- CuGaTe2 (R3m), P substituting for Te (next to 1 Cu and 3 Ga), 7.14% P: DFT (PBEsol) density of states N(E) averaged over approximately EF ± 0.4 eV 0.186 states/eV per atom
- ZrMoN2 (P-6m2): PET-MAD-S 1.6 (machine-learned potential) (remark: without LO-TO splitting) highest-frequency Γ mode without LO–TO splitting 599 cm^-1
- F1 Ta1 V1 (#8): DFT-LDA K0 169 GPa
- Ge1 S1 Se1 (#156), sheet, thickness of 4 layers: revPBE+D3(BJ) theoretical bandgap 0.0 eV
- AlVSe2Te2 (Pm): PBE+D3(BJ) avg. interlayer spacing 5.928 Å
- zinc-blende SiGe (#216): DFT-LDA Voigt–Reuss–Hill shear modulus 62.11 GPa, E_VRH 150.1 GPa, C11 148.2 GPa, C12 54.62 GPa, C44 75.06 GPa, Poisson's ratio from the Hill-averaged bulk and shear moduli 0.208
- NaCl-type CaTe, neutral Ca self-interstitial, 32-atom supercell, Te-rich conditions: DFT (PBE) formation energy 6.5 eV
- Ge2SSe (P21/m), sheet, 2 layers: HSE06@PBE theoretical bandgap 1.7 eV [lab value: bulk Ge2SSe (alloy, Pnma): band gap 1.28 eV (optical absorption)]
- SrHfO3 (Pnma), (100) surface, 11.5 Å film: DFT-LDA electron affinity 2.2 eV
- B6 Th1 (#221), neutral interstitial H atom, supercell size: 28 atoms: DFT (PBEsol) density of states N(E) averaged over approximately EF ± 0.4 eV 0.222 states/eV per atom
- Mg4SeTe3 (P-4m2), As substituting for Se, 1 in 4: HSE06@PBE theoretical widest DOS gap near the Fermi level EF 1.786 eV, theoretical energy of the lowest unoccupied state relative to the highest occupied state 1.032 eV, net spin magnetisation per cell 1 μB, highest spin moment of any atom 0.212 μB
- WMoTe4 (Pmma), sheet, 1 layer: DFT (r2SCAN) (remark: doubtful: it includes the strain energy of another functional's geometry) E_f -0.2 eV atom⁻¹
- Bi1 Mn1(10-10) slab (#194), slab thickness = 14.6 Å: WC density of states N(E) averaged over approximately EF ± 0.2 eV 0.491 states/eV per atom, DOS spin polarization near EF 0.16 %, highest spin moment of any atom 3.545 μB
- Al1 Cu2 Ni1(110) slab (#216), slab thickness = 8.1 Å: DFT (PBE) (remark: doubtful: it includes the strain energy of another functional's geometry) surface energy γ 1.5 J/m2
- Si1 Ti1 (#65): r2SCAN+rVV10 E_f -0.6 eV atom⁻¹ [lab value: Si1 Ti1 (Pnma): formation enthalpy -159 kJ/mol]
- O2 Si1(100) slab (#4), slab thickness = 4.3 Å: r2SCAN+D3(BJ) ionisation energy 8.8 eV [lab value: O2 Si1 (amorphous): ionisation energy 9.4 eV]
- ZrTi5N6 (P-3m1), neutral N vacancy (site 2 of 3), 48-atom cell, from the pure elements: PET-OMAD-S (machine-learned potential) formation energy 2.8 eV
- S1 Se1 Zn2 (#115): RPBE ΔH_mix relative to ZnS (F-43m) and ZnSe (F-43m) 9.997 meV atom⁻¹
- Bi1 Nb1 O8 Si2 (#119): SevenNet-0 (machine-learned potential) (remark: without LO-TO splitting) highest-frequency Γ mode without LO–TO splitting 997 cm^-1
- Fe5 Ni2(100) slab (#12), slab thickness = 4.1 Å: DFT (PBEsol) surface energy γ 2.7 J/m2
- Al2 C1 Mo4 N1 (#164): MACE-MPA-0 (machine-learned potential) C44 100.1 GPa
- C1 Ge3 Si4 (#6), neutral vacant Si site (site 1 of 8), supercell size: 32 atoms: hybrid DFT (HSE06) theoretical energy of the lowest unoccupied state relative to the highest occupied state 0.124 eV
- Cd1 Hg1 Se2 (#115), substitutional Ga on the Hg site, (001)-oriented, in-plane biaxial strain of +0.5%, 1 of 8 sites doped: DFT (PBE) unit cell dimension a 4.435 Å, cell parameter along the c axis 6.125 Å, average nearest-neighbor distance at the 4-coordinate dopant site 2.506 Å, change in cell volume per atom -0.520 %
- Al2 As1 P1 (#160): DFT (r2SCAN) hole conductivity effective mass (directional harmonic mean) 0.307 m_e
- rock-salt CsCl (#225): CHGNet 0.3.0 (machine-learned potential) cell volume per atom 45 Å³ per atom [lab value: volume 43.24 Å³/atom (diffraction)]
- Cu5 Zn2(11-20) slab (#166), slab thickness = 5.3 Å: DFT (PBEsol) density of states N(E) averaged over approximately EF ± 0.2 eV 0.312 states/eV per atom
- Al1 B1 N2 (#8): DFT (PBEsol) theoretical lowest direct band-gap energy E_dir 2.858 eV
- Ge2SiC (P3m1), (11-20) surface, 3.6 Å film: DFT (PBE) density of states N(E) averaged over approximately EF ± 0.2 eV 0.141 states/eV per atom
- In2S3 (P61), Ga substituting for In (5-fold site), 1 in 12: DFT (r2SCAN) (remark: doubtful: it includes the strain energy of another functional's geometry) ΔE_sub 0.2 eV
- In3 Mg1(111) slab (#221), slab thickness = 10.7 Å: DFT (PBE) avg. NN distance rNN 3.213 Å, film thickness t from the outermost nuclear positions 7.988 Å, minimum atomic pair distance r_min 3.179 Å
- zinc-blende CdS (F-43m): DFT-LDA unit cell dimension a 5.773 Å, mass density 4.988 g/cm3, avg. NN distance rNN 2.500 Å, avg. distance from S to its 4 NNs 2.500 Å [lab value: a = 5.818 Å, density 4.82 g/cm³ (cubic)]
- cubic CdTe (#216): Stillinger-Weber (force field) K0 43 GPa [lab value: bulk modulus 42 GPa (zincblende, powder, high-pressure XRD)]